Within r2SCAN, B4Cr2MnMo3 [Amm2] is found to have an incompressibility of 272 GPa.
A (0001)-oriented surface of ecandrewsite (O3TiZn) was studied in r2SCAN+U, where its surface energy per unit area equals 0.72 J/m2.
Ba2HgO3 [R-3m] was studied in HSE06, where its calculated smallest direct gap equals 3.56 eV, its calculated band-gap energy (incl. SOC) equals 3.48 eV, its density equals 6.39 g cm⁻³ and its E_hull (compound itself excluded from the hull) equals 10 meV per atom.
AsCd2P3Sn2 [C2] was studied in Boltzmann equation in r2SCAN+rVV10, where its wave-like tunneling fraction of the lattice thermal conductivity at room temperature from the Boltzmann transport equation with r2SCAN equals 0.43 %, its r2SCAN+rVV10 anisotropy ratio (max/min) of the lattice thermal conductivity at room temperature equals 1.14, its lattice thermal conductivity along the least conductive direction at room temperature (dispersion-corrected r2SCAN) equals 11.18 W m-1 K-1, its r2SCAN+vdW average phonon linewidth-to-frequency ratio at room temperature equals 0.9 % and its directionally averaged lattice thermal conductivity κ_L at room temperature from the r2SCAN phonon BTE equals 11.94 W m-1 K-1.
Al2Ca4O11Si2 [Cc] was studied in r2SCAN, where its optical dielectric constant calculated with r2SCAN equals 3.22.
BiO9Sb3 [P2_1/m] was studied in r2SCAN+rVV10 with the gap of HSE06, with independent particles, where its imaginary refractive index k of the film at 248 nm equals 0.50 and its refractive index n of the film at 248 nm equals 2.52.
F6SrZr [Cmme] was studied in HSE06, where its calculated smallest direct gap equals 8.72 eV.
Within HSE06, Ruddlesden-Popper Ba3S7Zr2 [I4/mmm] is found to have a calculated VBM–CBM gap of 1.27 eV. Measurements on Ba3S7Zr2 (P42/mnm) find a band gap of 1.28 eV (single crystal, 295 K, photoluminescence peak).
Within Eliashberg theory (on r2SCAN's linear response, with PBEsol's spin-orbit correction), C2Hf3Zr [R-3m] is found to have a λ_ep⟨(ħω)²⟩ in r²SCAN, including any correction for spin–orbit coupling of 404 meV² and a logarithmic average phonon frequency ω_log of 18.7 meV.
monoclinic double perovskite CaMoO6Sr2 was studied in r2SCAN, where its incompressibility equals 126 GPa.
Within r2SCAN with independent particles and HSE06's gap, where absorption reaches 1 per μm, triclinic MoO4Zn (remark: by direct transitions alone, 0.07 eV above the indirect gap) is found to have an absorption onset (α = 1 μm⁻¹) of 5.38 eV.
O1-CoO2 was studied in r2SCAN+U+rVV10 (remark: the magnetic order is undecided), where its net magnetization equals 0.00 μB per atom.
InSb2Te4 [R-3m] was studied in r2SCAN+rVV10, where its monolayer ionization potential equals 4.64 eV, its work function difference ΔΦ between the two faces of a free-standing layer equals 0.00 eV, its calculated band gap increase from bulk to freestanding monolayer equals 0.00 eV, its 2D magnetization M_2D of a freestanding layer equals 0 μB per nm² and its exfoliation energy equals 21.8 meV/Å².
HfSiW [Pnma] was studied in r2SCAN, where its incompressibility equals 210 GPa.
Within rev-vdW-DF2, Ti5Al2CN2 [R-3m] is found to have an E_f of -1.20 eV per atom.
In5ZnZr6 [Cmmm] was studied in r2SCAN, where its net magnetization equals 0.00 μB per atom.
Within r2SCAN, BaAg2GeS4 [P3121] is found to have an E_f of -0.93 eV per atom.
ilmenite-type CaO3Pb was studied in r2SCAN+U, where its net magnetization equals 0.00 μB per atom.
Within r2SCAN, LaRhSe3 [Pnma] is found to have a net magnetization of 0.00 μB per atom.
Within BSE on r2SCAN, Ca5(BO3)3F [Cm] is found to have an oxygen K-edge XANES linear dichroic signal of 3.06 Mb and a BSE core-exciton binding energy of the first O K-edge peak of 1.3 eV.
Within r2SCAN, CuLi3Nb4O12 [P1] is found to have a net magnetization of 0.00 μB per atom.
Within HSE06, Cu2CdSnSeS3 [Cm] is found to have a calculated VBM–CBM gap of 1.08 eV.
MgBeSn2P4 [I-4] was studied in r2SCANh, where its net magnetization equals 0.00 μB per atom.
CsS3Sn [P-1] was studied in rev-vdW-DF2, where its E_f equals -0.77 eV per atom.